Gd3SbO7 (Cmcm, no. 63) by DFT (r2SCAN) (remark: the magnetic order is undecided) → magnetic moment 0.00 μ_B/atom
Sr6YAl(BO3)6 (R-3, no. 148) by DFT (r2SCAN) → magnetic moment 0.00 μ_B/atom
VFe (Pm-3m, no. 221) by DFT (r2SCAN) → bulk modulus B 108 GPa; vs experimental value: bulk modulus 176 GPa (ultrasonic pulse-echo)
Cu2CdSiTe2Se2 (C2, no. 5) by DFT (r2SCAN) → magnetic moment 0.00 μ_B/atom
Ru2FeSi (R-3m, no. 166) by DFT (r2SCAN) → formation energy from the elements -0.41 eV per atom
VPt3 (Pm-3m), (111) surface by DFT (r2SCAN) → electron work function 5.15 eV
ordered MgSe0.2S0.8 (R-3m, no. 166) by AFQMC on cohesion (with the RPA's size correction) → AFQMC atomization energy per atom 3.94 eV per atom, correlation share of E_coh 32 %
TbMnO4 (I41/amd, no. 141) by the RPA on the spins' coupling (on r2SCAN+U's orbitals) → RPA energy difference ΔE = E(AFM) − E(FM) -11 meV per magnetic atom
NbAu8 (I4/mmm) by the RPA on formation and cohesion (on r2SCAN's orbitals) → RPA atomization energy per atom 3.65 eV per atom, compound formation energy from RPA total energies 0.047 eV per atom
Mg3TeSe2 (Cc, no. 9) by the RPA on formation and cohesion (on r2SCAN's orbitals) → RPA atomization energy per atom 3.21 eV per atom, compound formation energy from RPA total energies -1.37 eV per atom
Cd4BeTe5 (I-4, no. 82), light: 638, lifetime: 1, gap: G0W0, bands: semilocal by a photovoltaic cell's simulation (drift-diffusion, with G0W0's gap and AMSET on r2SCAN's bands) → optical-to-electrical conversion efficiency under 638 nm laser irradiation 0.00 %
Li4Cr2Si3O10 (C2/c, no. 15) by r2SCAN+U → cell volume per atom 10.9 Å³/atom
Ni7As (Fm-3m, no. 225) by PBEsol+DMFT at 600 K with a fixed double counting, paramagnetic → DMFT spectral gap in the paramagnetic state 0.0 eV, DMFT mass renormalization 1.85, Sommerfeld coefficient γ per formula unit from DMFT 83.0 mJ/(mol K²), largest DMFT instantaneous local moment m_inst along the spin quantisation axis 1.03 μB, largest screened local moment along one axis from paramagnetic DMFT 0.26 μB
Ba2CuO2Br (R-3m, no. 166) by r2SCAN+rVV10 → formation energy from the elements -2.28 eV per atom
LiAgGa2Se4 (I-4, no. 82) by r2SCAN+rVV10 → formation energy from the elements -0.78 eV per atom
Ca2Ni7 (R-3m, no. 166) by DFT (r2SCAN) → bulk modulus B 123 GPa
β-KSiH3 (Pnma, no. 62), compare: mixture by BEEF-vdW against the same mixture relaxed again (remark: relaxed again to a volume 9% larger than its try's) → reaction energy for formation from competing phases with the BEEF-vdW functional 14 meV atom⁻¹
Ta2Si (I4/mcm, no. 140), treated as non-magnetic by DFT (r2SCAN) → density 13.49 g/cm3, cohesion energy 7.47 eV per atom, DOS at EF 0.475 per eV per atom; vs experimental value: Ta2Si (tetragonal, I4/mcm): density 13.54 g/cm³ (X-ray density)
ordered CdTe0.2Se0.8 (P3m1, no. 156) by DFT (r2SCAN) → modulus of rigidity 15 GPa, modulus of elasticity 40 GPa
delta-YH2 (Fm-3m, no. 225) by DFT (r2SCAN) → formation energy from the elements -0.80 eV per atom; vs experimental value: formation enthalpy -226 kJ/mol
NiGaSn (F-43m) by DFT (r2SCAN) → modulus of rigidity 45 GPa, modulus of elasticity 118 GPa
CsCOF3 (P21/c, no. 14) by DFT (r2SCAN) → bulk modulus B 15 GPa
ZnMnTi2O6 (R3, no. 146) by hybrid DFT (HSE06) → maximum on-site magnetic moment 4.17 μB, magnetisation μ0M 0.00 T, energy advantage of parallel spin alignment over the best alternative arrangement -3 meV per magnetic atom
Sb2SiTe4 (R-3m, no. 166) by G0W0 from HSE06 with spin-orbit coupling → E_inv (G0W0, negative for inverted bands) 0.22 eV, G0W0 class margin 0.22 eV